{"formula": "ordered W0.5Mo0.5SSe", "sg": "P-6m2, hexagonal", "case": "under biaxial strain of -3.6% in the (0001) plane, other dimensions fixed", "xc": "rev-vdW-DF2", "remark": "without LO-TO splitting", "ω_max(Γ) [1/cm]": 436}
{"formula": "zinc-blende Si0.5Ge0.5", "sg": "F-43m, cubic", "xc": "AM05", "remark": "without LO-TO splitting", "ω_max(Γ) [1/cm]": 407, "measured": "Si0.5Ge0.5 (diamond-type random alloy, Fd-3m): highest zone-centre phonon = 490 cm⁻¹ (film, 300 K, Raman scattering)"}
{"formula": "sodium strontium tantalum sulfide NaSr2TaS6", "sg": "Fm-3m, cubic", "xc": "SevenNet-l3i5 (machine-learned potential)", "remark": "without LO-TO splitting", "ω_max(Γ) [1/cm]": 404}
{"formula": "LiH (lithium hydride)", "sg": "Fm-3m, cubic", "xc": "PBEsol", "remark": "without LO-TO splitting", "ω_max(Γ) [1/cm]": 622, "measured": "highest zone-centre phonon = 592.4 cm⁻¹"}
{"formula": "YTaO4 (yttrium orthotantalate)", "sg": "P-4m2, tetragonal", "xc": "PBEsol", "remark": "without LO-TO splitting", "ω_max(Γ) [1/cm]": 664, "measured": "YTaO4 (C2/c): highest zone-centre phonon = 825 cm⁻¹ (powder, Raman at room temperature)"}
{"formula": "yttrium scandium indium nitride Y2Sc3In2N7", "sg": "R3m, rhombohedral", "xc": "PET-OMat-S+D3(BJ) (machine-learned potential)", "remark": "without LO-TO splitting", "ω_max(Γ) [1/cm]": 607}
{"formula": "ordered CdS0.5Te0.5", "sg": "P3m1, trigonal", "xc": "PBE+D3(BJ)", "remark": "without LO-TO splitting", "ω_max(Γ) [1/cm]": 257}
{"formula": "iridium cobalt silicide IrCo3Si4", "sg": "R3, rhombohedral", "xc": "r²SCAN", "remark": "without LO-TO splitting", "ω_max(Γ) [1/cm]": 435}
{"formula": "graphite (carbon)", "sg": "P6_3/mmc, hexagonal", "case": "biaxially strained by -1% in the (0001) plane", "xc": "r2SCAN+rVV10", "remark": "without LO-TO splitting", "ω_max(Γ) [1/cm]": 1663, "measured": "unstrained C (hexagonal graphite, P63/mmc): highest zone-centre phonon = 1588 cm⁻¹ (298 K, E1u mode, infrared-active, infrared reflectance)"}
{"formula": "scandium yttrium nitride Sc7YN8", "sg": "Cmmm, orthorhombic", "xc": "PET-OMAD-S (machine-learned potential)", "remark": "without LO-TO splitting", "ω_max(Γ) [1/cm]": 663}
{"formula": "Si2C3", "sg": "I-4m2, tetragonal", "xc": "PBEsol", "remark": "without LO-TO splitting", "ω_max(Γ) [1/cm]": 1011}
{"formula": "Ag6InPb", "sg": "P4/mmm", "xc": "PET-OMAD-S (machine-learned potential)", "remark": "without LO-TO splitting", "ω_max(Γ) [1/cm]": 148}
{"formula": "ordered Ta0.5Nb0.5N", "sg": "P-6, hexagonal", "xc": "PET-OMat-S (machine-learned potential)", "remark": "without LO-TO splitting", "ω_max(Γ) [1/cm]": 660}
{"formula": "lithium titanium oxide LiTiO3", "sg": "P4mm, tetragonal", "xc": "PBEsol", "remark": "without LO-TO splitting", "ω_max(Γ) [1/cm]": 557}
{"formula": "ordered Cs0.5Rb0.5Cl", "sg": "P4/mmm, tetragonal", "case": "under biaxial strain of +2% in the (001) plane, other dimensions fixed", "xc": "PBE", "remark": "without LO-TO splitting", "ω_max(Γ) [1/cm]": 136}
{"formula": "ordered InSe0.5S0.5", "sg": "P-3m1, trigonal", "xc": "MACE-MPA-0+D3(BJ) (machine-learned potential)", "remark": "without LO-TO splitting", "ω_max(Γ) [1/cm]": 275}